When half-Heusler MnPtSn (#216) ((111) in-plane biaxial strain of +2%) is calculated with LAK, the mean density of states in a window of roughly ±0.2 eV centred on EF is 0.471 states/eV per atom, the Fermi velocity averaged over the Fermi surface is 7.197 10⁵ m/s, the spin polarization near the Fermi level is -13.49 % and the maximum site-projected spin moment is 4.036 Bohr magnetons. In experiments on unstrained MnPtSn (cubic half-Heusler, F-43m), the ordered moment is 3.52 μB (for Mn, 2 K, powder neutron diffraction). When a sheet of GeSSe (on the lattice of SnSSe) is calculated with DFT-PBEsol (remark: doubtful), the electron affinity (EA) is 5.98 eV. We ran RPBE on C2Sr (#15) (in the unit cell of CaC2) and found that its lowest ω_opt(Γ) (< 0 if imaginary) is 81.49 cm⁻¹. We ran MACE-MPA-0 (machine-learned potential) on Ge2InN (#194) and found that its c11 is 11.16 GPa, its c12 is 139.6 GPa, its c13 is 31.54 GPa, its c33 is 56.58 GPa and its c44 is 3.03 GPa. We ran CHGNet 0.3.0 (machine-learned potential) on RhSn (#194) (in the unit cell of PtSn) (remark: doubtful: it relaxed to a cell whose proportions differ from the given one's by over 8%; without LO-TO splitting) and found that its highest phonon wavenumber at q = 0 (without LO–TO splitting) is 120 cm⁻¹. When a 2D form of InSe (ε_biax = -1.5% in plane) is calculated with MS2, the electron affinity (EA) is 3.96 eV. We ran PET-OMat-S (machine-learned potential) on CrN6Ta3Zr2 (#156) and found that its lowest ω_opt(Γ) (< 0 if imaginary) is 63.85 cm⁻¹. When CFe3Hg (#221) is calculated with PET-OMat-S (machine-learned potential), the lowest ω_opt(Γ) (< 0 if imaginary) is 126.9 cm⁻¹.